First-principles data

compound  space group  functional  remark  result  expt.
Ni2PtGe  I4/mcm  DFT-r2SCAN  -  formation energy -0.28 eV/atom  -
Na3YP6O18  P312, no. 149  DFT-r2SCAN  -  crystal density 2.76 g/cm3; ΔE vs. competing phases 34 meV per atom; E_coh per atom 5.34 eV/atom  -
V2Co2GaSb  I-42d  r2SCAN+rVV10  -  shear modulus 81.9 GPa; elastic modulus 213 GPa  -
CeFe2Si2  I4/mmm, no. 139  DFT-r2SCAN  -  crystal density 6.34 g/cm3; E_coh per atom 5.03 eV/atom; electronic DOS g(E_F) 0.86 per eV per atom  -
RbNbF6  Fm-3m  DFT-HSE06  -  formation energy -3.31 eV/atom  -
PbCu2O4  I41/a, no. 88  DFT-r2SCAN  -  shear modulus 58 GPa; elastic modulus 155 GPa  -
Li3GaSn2  I41/amd, no. 141  the RPA on formation and cohesion (on PBEsol's orbitals)  from white Sn  energy of formation from the elements within the RPA -0.36 eV/atom  -
RbFe2As2  I4/mmm, no. 139  r2SCAN+rVV10  -  crystal density 5.18 g/cm3; E_coh per atom 3.72 eV/atom  -
YCo2  Cmcm, no. 63  DFT-PBE  -  net magnetization 0.74 μB per atom  YCo2 (amorphous): saturation moment per atom 1.07 μB (per Co atom, extrapolated to 0 K)
Ti4Ni3Al5  Amm2, no. 38  DFT-PBE  -  formation energy -0.51 eV/atom  -
NaCaVF5  C2/m, no. 12  r2SCAN+U  -  min(E_non-FM) − E_FM -51 meV per magnetic atom  -
Cs2TlF5  C2/m, no. 12  G0W0 with spin-orbit coupling  -  computed bandgap 6.81 eV  -
CdPt3O6  Cmmm, no. 65  r2SCAN+rVV10  -  formation energy -0.88 eV/atom  -
Ta6AlSn  Pm-3, no. 200  DFT-PBE  -  shear modulus 27 GPa; elastic modulus 76 GPa  -
K2RuBr6  I4/mmm, no. 139  r2SCAN+rVV10  -  crystal density 4.12 g/cm3; ΔE vs. competing phases -47 meV per atom; E_coh per atom 3.06 eV/atom  -
beta-sodium aluminum hexafluoride  Immm, no. 71  AFQMC on cohesion (with the RPA's size correction)  -  AFQMC cohesive energy 4.57 eV/atom; proportion of the cohesion energy arising from correlation effects 25 %  -
CuCo(CO3)2  P-1  DFT-r2SCAN  -  net magnetization 0.20 μB per atom  -
NaAsS2  C2/c  DFT-PBE  -  net magnetization 0.00 μB per atom  -
ScIrH  P4/mmm  a learned potential, which relaxed it where DFT didn't  -  volume from machine-learning force field relaxation without DFT refinement 11.74 Å^3/atom; ML-potential formation energy at its own relaxed geometry -0.733 eV/atom; energy above the convex hull after relaxation with a machine-learned potential alone 75 meV per atom  -
Cr3Ni3SiP2  P-62m, no. 189  DFT-r2SCAN  -  maximum local magnetic moment 2.91 Bohr magnetons; saturation magnetization 1.02 T; spin polarization ratio at the Fermi energy (absolute value) 29 %; min(E_non-FM) − E_FM 24.7 meV per magnetic atom  -
Cs2MgCl4  Pnma, no. 62  r2SCAN+rVV10  -  atomic volume 33.2 Å^3/atom  volume 34.72 Å³/atom (diffraction)
LiNiCl3  R3c, no. 161  DFT-r2SCAN  -  atomic volume 18.2 Å^3/atom  -
CoBr2Cl2  P-3m1, no. 164  r2SCAN+rVV10  the magnetic order is undecided  maximum local magnetic moment 2.59 Bohr magnetons; saturation magnetization 0.28 T; min(E_non-FM) − E_FM 0.0 meV per magnetic atom  -
LiCdBO3  P-6  DFT-r2SCAN  -  atomic volume 10.8 Å^3/atom  volume 10.88 Å³/atom (diffraction)